formula & symmetry & case & experiment & functional & compression modulus [GPa] \\
\hline
MgUF$_{6}$ & R-3 & - & - & r2SCAN+rVV10 & 25 \\
Ti$_{4}$FeSi$_{3}$ & I4/mcm & nonmagnetic calculation & - & r²SCAN & 170 \\
Ag$_{2}$HgGeTe$_{4}$ & I-4 & - & - & r2SCAN+rVV10 & 46 \\
Rh$_{2}$TlGa & P6$_{3}$/mmc & - & - & r²SCAN & 143 \\
Lu8B18O27Cl24 & R3 & - & - & r2SCAN+rVV10 & 27 \\
DyRh3C & Pm-3m, no. 221 & - & - & r²SCAN & 217 \\
MgNi$_{3}$N & Pm-3m & - & - & r²SCAN & 189 \\
MoIrSi & Pnma & nonmagnetic calculation & - & r²SCAN & 276 \\
Ni3AlO3N & Pm-3m & - & - & r²SCAN & 230 \\
hexagonal Laves phase TiFe$_{2}$ & - & - & bulk modulus 193 GPa (powder, energy-dispersive XRD in diamond anvil cell) & r²SCAN & 146 \\
Pd$_{2}$ZrGa & P6$_{3}$/mmc & - & - & GGA-PBE & 146 \\
Hf$_{6}$CoBi$_{2}$ & P-62m & - & - & r²SCAN & 122 \\
TlCuO & I-4 & - & - & r2SCAN+rVV10 & 35 \\
CoFeSe$_{4}$ & P2/m & - & - & r²SCAN & 109 \\
NiCu$_{2}$Zn & P4/mmm & - & - & GGA-PBE & 145 \\
Z phase (CrNbN) & - & - & - & GGA-PBE & 282 \\